C12H18N8O2 (P-1): theory against experiment

Volume: expt.: 9.44 Å³/atom (123 K, diffraction) | calculated: r2SCAN+rVV10 8.97 Å³/atom